Simulation summary

Measurements on unstrained Co2Ti (Fd-3m) find a volume of 12.55 Å³/atom (diffraction).
Q: What does EAM (force field) give for C15 Co2Ti (-1.5% uniaxial strain along [001])?
A: The atomic volume is 13.1 Å³/atom.

Task: estimate the PBEsol result for ordered Ge0.5Si0.5O2 (Cmmm, no. 65) (+1.2% uniaxial strain along [001]).
Answer: atomic volume 8.6 Å³/atom

Task: estimate the PBE result for NaInO2 (R-3m) (at 10 GPa).
Answer: atomic volume 11.8 Å³/atom

Task: estimate the LDA result for hafnium(I) chloride (HfCl) (R-3m, no. 166).
Answer: atomic volume 20.3 Å³/atom